We ran r2SCAN on orthorhombic CuV<sub>5</sub> in Cmmm and found that its lattice constant a is 4.182 Å, its lattice constant b is 9.061 Å, its lattice constant c is 4.118 Å, its density is 6.774 g/cm³ and its mean distance to the nearest neighbour is 2.539 Å.

When orthorhombic AlCd<sub>2</sub>PN<sub>4</sub> in Pmn2<sub>1</sub> is calculated with HSE06, the formation energy is -0.45 eV/atom.

We ran PBEsol+SOC on Cs2MoCl5 in P4/mmm (remark: not the ground state) and found that its net magnetic moment is 0.37 μB/atom.

When SrMg5As4 in P-3m1 is calculated with r2SCAN (remark: without LO-TO splitting), the highest zone-center phonon frequency is 292 cm-1.

When bcc SF6 in Im-3m is calculated with r²SCAN+D3(BJ), the lowest optical phonon at the zone centre (negative if imaginary) is -31.87 cm⁻¹.

When Lu4N2TeSSe in Cm is calculated with r2SCAN, the mean distance from S to its 6 nearest neighbours is 2.978 Å and the mean distance from Te to its 6 nearest neighbours is 3.127 Å.

We ran MS-B86bl on H-phase AlTi<sub>2</sub>N (+1% biaxial strain in the (0001) plane) and found that its density of states within about 0.2 eV of the Fermi level is 0.448 states/eV per atom, its energy relative to the unstrained cell is 2.572 meV/atom and its mean in-plane stress, positive in tension is 3.191 GPa.

When tetragonal ScSF in P4/nmm is calculated with GAM, the calculated smallest direct gap is 0.919 eV.

We ran PBEsol on monoclinic ordered MgSi<sub>0.5</sub>Ge<sub>0.5</sub>O<sub>3</sub> in C2/m and found that its mean electron effective mass is 0.35 m_e.

We ran PBEsol on cubic Ag<sub>7</sub>Ir in Fm-3m and found that its lowest optical phonon at the zone centre (negative if imaginary) is 81.63 cm⁻¹.

We ran r2SCAN on MgB in R-3m and found that its density of states within about 0.2 eV of the Fermi level is 0.214 states/eV per atom, its mean Fermi velocity is 7.357 10⁵ m/s, its shear modulus (Hill average) is 65.22 GPa, its Young's modulus (Hill average) is 159.5 GPa, its elastic constant C11 is 292.5 GPa and its elastic constant C12 is 30.95 GPa.

We ran GLLB-SC on orthorhombic Mg<sub>2</sub>BaAs<sub>2</sub> in Fddd and found that its calculated band gap is 2.09 eV.

We ran rVV10 on orthorhombic SiH<sub>3</sub>Cl in Cmc2<sub>1</sub> (at 4 GPa) and found that its volume is 12.5 Å³/atom.

When trigonal Zr<sub>4</sub>Ge<sub>2</sub>CN in P-3m1 is calculated with optB88-vdW, the density of states within about 0.2 eV of the Fermi level is 0.396 states/eV per atom.

When wolframite-type TaGaO<sub>4</sub> (+1% uniaxial strain along [100]) is calculated with PBEsol (remark: without LO-TO splitting), the highest zone-center phonon frequency is 816 cm-1.

When Al5P2As2Bi in R3m (-1% biaxial strain in the (0001) plane) is calculated with PET-OMAD-S (machine-learned potential) (remark: without LO-TO splitting), the highest zone-center phonon frequency is 437 cm-1.

In the lab, CaO (Fm-3m) shows a volume of 13.91 Å³/atom (diffraction). We ran r²SCAN-L on rock-salt CaO in Fm-3m and found that its volume is 13.8 Å³/atom.

We ran HSE06 on orthorhombic MoNbHf<sub>4</sub> in Cmmm and found that its volume is 20.5 Å³/atom.

When monoclinic SO<sub>2</sub> in P2<sub>1</sub> is calculated with HSE06+D3, the lowest optical phonon at the zone centre (negative if imaginary) is 52.51 cm⁻¹.

When cubic AuCaLa<sub>3</sub> in Pm-3m is calculated with PBEsol, the formation energy is -0.03 eV/atom.

We ran PBEsol on Mg2BN2Br in C2/c (at 8 GPa) (remark: without LO-TO splitting) and found that its highest zone-center phonon frequency is 1803 cm-1.

We ran PBEsol on cubic Ni<sub>4</sub>ScSb in F-43m and found that its formation energy is -0.40 eV/atom.

When La2PtRhP2 in P-6m2 is calculated with PBEsol, the volume is 20.3 Å³/atom.

Experimentally, VS (P63/mmc) has a volume of 14.21 Å³/atom (diffraction). We ran TM on hexagonal VS in P-6m2 and found that its volume is 13.0 Å³/atom.